BeSiAs2 [R3m] was studied in GGA-PBE (remark: doubtful: the gap is so narrow that the bands may be crossed or inverted), where its calculated minimum vertical band gap equals 0.287 eV.
Within DFT-LDA, InGaN2 [R-3m] is found to have a calculated minimum vertical band gap of 0.438 eV. When In0.5Ga0.5N (alloy, wurtzite, P63mc) is measured, the band gap is 1.75 eV (film, 295 K, optical absorption).
InGaAl4As6 [C222] (biaxially strained by +1.2% in the (001) plane) was studied in GGA-PBEsol, where its calculated minimum vertical band gap equals 1.008 eV.
Lu4AlNbO10 [Cc] (-3.6% (100) biaxial strain, out-of-plane dimension fixed) was studied in r²SCAN, where its calculated minimum vertical band gap equals 3.732 eV.
Within PBE0+D4, GaAl2N3 [Cm] (biaxially strained by +3.6% in the (001) plane) is found to have a calculated minimum vertical band gap of 4.643 eV. Measurements on GaAl2N3 (alloy, P63mc) find a band gap of 4.87 eV (film, optical transmittance and reflectance).
Zn6SSe3Te2 [P3m1] was studied in HSEsol, where its calculated minimum vertical band gap equals 1.289 eV.
Within HSE, YbMg2Sb2 [P-3m1] (biaxially strained by +1.5% in the (0001) plane) (remark: 4f levels left out) is found to have a calculated minimum vertical band gap of 1.700 eV.
bismuth oxyselenide (Bi2O2Se) [I4/mmm] (under uniaxial strain of +4.5% in the [001] direction) was studied in MS2, where its calculated minimum vertical band gap equals 1.654 eV.
HfPtSe4 [P2/m] was studied in SCAN, where its calculated minimum vertical band gap equals 0.735 eV.
hexagonal Y2O2S [P-3m1] (+2% biaxial strain in the (11-20) plane) was studied in DFT-LDA, where its calculated minimum vertical band gap equals 2.925 eV.
tin dioxide (SnO2) [P3_221] was studied in HSE06@PBE, where its calculated minimum vertical band gap equals 3.288 eV. Experiment gives SnO2 (P42/mnm) a band gap of 3.6 eV (bulk).
Within HSE06@PBE, GeHf5N8 [I-4] (-2.25% biaxial strain in the (001) plane) is found to have a calculated minimum vertical band gap of 3.036 eV.
Within HSE06@PBE, WMoTe4 [Pmmn] (+0.75% uniaxial strain along [001]) is found to have a calculated minimum vertical band gap of 1.290 eV.
PtSe2 [P-3m1] (on the lattice of SnSe2) was studied in HSE, where its calculated minimum vertical band gap equals 1.180 eV.
Within LAK, YSc2N3 [I4/mmm] is found to have a calculated minimum vertical band gap of 0.904 eV.
Within HSE, ordered Zr0.8Hf0.2O2 [Immm] (at a pressure of 6 GPa) is found to have a calculated minimum vertical band gap of 5.210 eV.
Rb3NbSe4 [I-42m] was studied in GGA-PBE, where its calculated minimum vertical band gap equals 2.043 eV.
Within GGA-PBE, cesium peroxide (CsO) [Immm] is found to have a calculated minimum vertical band gap of 1.718 eV.
boron nitride (BN) [Fmm2] (at a pressure of 1 GPa) was studied in AM05, where its calculated minimum vertical band gap equals 4.454 eV. In the lab, BN (hexagonal (h-BN), P63/mmc) shows a smallest direct gap of 6.4 eV (film, 300 K, photocurrent spectroscopy).
rhombohedral barium titanate was studied in HSE, where its calculated minimum vertical band gap equals 4.163 eV. Experiment gives BaTiO3 (tetragonal, P4mm) a smallest direct gap of 3.05 eV (single crystal, 298 K, from k^2 extrapolation, optical absorption edge).
Within PBE+D3(BJ), 1T-hafnium diselenide (under uniaxial strain of -1.6% in the [11-20] direction) (remark: doubtful: the gap is so narrow that the bands may be crossed or inverted) is found to have a calculated minimum vertical band gap of 1.137 eV. Experiment gives unstrained HfSe2 (1T, P-3m1) a smallest direct gap of 2.02 eV (reflectivity).
A 2D sheet of Al4TeSe2S (uniaxial ΔL/L0 = +2% along the in-plane direction orthogonal to a shortest lattice vector) was studied in PBE0@PBE, where its calculated minimum vertical band gap equals 2.946 eV.
Ga2Al4AsPSb4 [P3m1] (-2.4% biaxial strain in the (0001) plane) was studied in PBE0@PBE, where its calculated minimum vertical band gap equals 1.427 eV.
B3PAsSb [Cm] was studied in PBE+D3(BJ), where its calculated minimum vertical band gap equals 1.098 eV.